DFT results

Task: estimate the PBEsol result for a neutral chromium vacancy in a sheet of Cr2PdTe6 (supercell size: 36 atoms).
Answer: electron work function 4.75 eV

Experimentally, bulk YbB12 (cubic dodecaboride, Fm-3m) has a band gap of 0.01 eV (single crystal, Arrhenius fit of electrical resistivity).
Task: estimate the LDA result for a (001) slab of cubic YbB12 in Fm-3m, #225 (thickness t = 11.2 Å) (remark: 4f levels left out).
Answer: calculated bandgap energy 0.00 eV

Q: What does MS1 give for orthorhombic Hf2WTiO8 in Imm2, #44 (remark: doubtful: it includes the strain energy of another functional's geometry)?
A: The formation energy is -3.00 eV atom⁻¹.

Task: estimate the PBEsol result for Na substituting for Li (site 2 of 2) in Li6CoO4 in P42/nmc (1 in 24).
Answer: calculated gap between the highest occupied and lowest unoccupied levels 0.419 eV

Task: estimate the HSE06+D3(BJ) result for a germanium atom occupying a tellurium lattice site in rhombohedral PtTe in R-3m, #166 (1 of 14 replaced) (remark: doubtful: it includes the strain energy of another functional's geometry).
Answer: substitutional energy 0.74 eV

Q: What does r²SCAN give for an antimony atom occupying a titanium lattice site in C15 TiCr2 (doped with 25% antimony)?
A: The D(E) averaged from about 0.4 eV below to about 0.4 eV above EF is 0.618 states/eV per atom.

Q: What does DD-RSH-CAM give for a sulfur atom occupying a phosphorus lattice site in monoclinic K2NaInP2 in C2/c, #15 (1 of 8 replaced) (remark: doubtful)?
A: The total spin magnetic moment of the cell is 0.500 μ_B and the maximum site-projected spin moment is 0.118 μ_B.

Task: estimate the HSE12 result for a nanosheet of ordered GeS1.5Se0.5.
Answer: EA 5.48 eV

Q: What does HSE06 give for the (010) surface of PdNiTe in Pnma (9.4 Å film)?
A: The D(E) averaged from about 0.2 eV below to about 0.2 eV above EF is 0.444 states/eV per atom.

Task: estimate the LDA result for a (100) slab of monoclinic SrIn2I4 in C2/m, #12 (thickness t = 6.1 Å).
Answer: EA 3.36 eV

Q: What does optB88-vdW give for monoclinic Tl4Ga4S6TeSe in Cm, #8 (remark: doubtful)?
A: The hole effective mass mh* harmonically averaged over directions is 1.054 mₑ.

Q: What does PBEsol give for the (100) surface of YFeF6 in C2/m (13.1 Å film)?
A: The EA is 7.93 eV.

Task: estimate the r²SCAN result for a (010) slab of orthorhombic HfSiC2 in Pmc21, #26 (thickness t = 6.2 Å).
Answer: E_surf 2.21 J/m²

Q: What does HSE06 give for a niobium atom occupying a tungsten lattice site (next to 8 V and 6 W) in tetragonal TaV2W3 in P4/mmm, #123 (1 of 12 replaced) (remark: doubtful: it includes the strain energy of another functional's geometry)?
A: The substitutional energy is 0.27 eV.

Q: What does TM give for cubic Cs2TcBr6 in Fm-3m, #225 (remark: doubtful: it includes the strain energy of another functional's geometry)?
A: The formation energy is -1.25 eV atom⁻¹.

Q: What does HSE06 give for a (001) slab of monoclinic CdZnGe2O6 in C2/c, #15 (thickness t = 10.6 Å)?
A: The calculated bandgap energy is 3.37 eV.